Calculated properties

r2SCAN+U run on Ag₂Mn₃O₈ (space group R3̄m) finished: volume = 11.4 Å³ per atom
r²SCAN run on RuP4 (space group C2221) finished: volume = 15.5 Å³ per atom [measured: RuP4 (P-1): volume = 15.44 Å³/atom (diffraction)]
r2SCAN+rVV10 run on Cs2RuBr6 (space group Fm-3m) finished: volume = 32.8 Å³ per atom
r2SCAN+rVV10 run on Li2MnSe2 (space group Fdd2) finished: volume = 20.8 Å³ per atom
PBE run on PtGeS (space group P213) finished: volume = 17.5 Å³ per atom
r2SCAN+rVV10 run on VSe4 (space group C2/c) finished: volume = 25.4 Å³ per atom
r²SCAN run on Li2FeN2 (space group Ibam) finished: volume = 10.1 Å³ per atom
r2SCAN+rVV10 run on Th(SeO3)2 (space group C2/m) finished: volume = 19.5 Å³ per atom
r2SCAN+rVV10 run on LiBePS₄ (space group P4̄2c) finished: volume = 18.5 Å³ per atom
r2SCAN+U+rVV10 run on Ti₃VO₆ (space group C2) finished: volume = 10.8 Å³ per atom
PBE run on BaTi6S8 (space group R-3) finished: volume = 20.6 Å³ per atom
r2SCAN+U run on Mg₂CoWO₆ (space group R3) finished: volume = 10.6 Å³ per atom
HSE06 run on TiSi₂O₆ (space group C2) finished: volume = 14.9 Å³ per atom
r2SCAN+U run on RbBiFe₂O₅ (space group P2/c) finished: volume = 15.3 Å³ per atom
r2SCAN+rVV10 run on RePN₄ (space group R3̄m) finished: volume = 16.8 Å³ per atom
r²SCAN run on Cr(OH)₂ (space group C2/m) finished: volume = 9.0 Å³ per atom
r²SCAN run on YCoRuSi2 (space group I-4m2) finished: volume = 15.5 Å³ per atom
r²SCAN run on AgCuF₄ (space group P2₁/c) finished: volume = 12.2 Å³ per atom
r²SCAN run on Li5Ta3S10 (space group C2/m), no spin finished: volume = 18.6 Å³ per atom
r²SCAN run on KLaO₂ (space group R3̄m) finished: volume = 18.6 Å³ per atom [measured: volume = 18.49 Å³/atom (diffraction)]
r²SCAN run on CsRbCr₂F₆ (space group P4/m) finished: volume = 16.0 Å³ per atom
r2SCAN+rVV10 run on K2TeSe3 (space group Cc) finished: volume = 33.8 Å³ per atom
r2SCAN+U run on LiNi2O4 (space group P2/m) finished: volume = 9.4 Å³ per atom
r2SCAN+rVV10 run on Tl₃CdF₅ (space group P4/nmm) finished: volume = 18.5 Å³ per atom
HSEsol run on Li₂PdCl₄ (space group C2/m) finished: volume = 19.8 Å³ per atom
r²SCAN run on KBaRuO₄ (space group Cmcm) finished: volume = 14.7 Å³ per atom
r²SCAN run on RbFeO₂ (space group P2₁2₁2₁) finished: volume = 16.9 Å³ per atom [measured: RbFeO2 (Pbca): volume = 16.86 Å³/atom (298 K, diffraction)]
PBE run on CsAuSe (space group Cmcm) finished: volume = 39.4 Å³ per atom [measured: volume = 35.34 Å³/atom (diffraction)]
r²SCAN run on LaZrAs (space group I4/mmm) finished: volume = 24.9 Å³ per atom
r2SCAN+D4 run on (SClF2)(AsF6) (space group P21) finished: volume = 15.0 Å³ per atom
r²SCAN run on SrNi₂B₂ (space group Cmcm) finished: volume = 15.0 Å³ per atom
r²SCAN run on Ca2FeN2 (space group Ibam) finished: volume = 14.0 Å³ per atom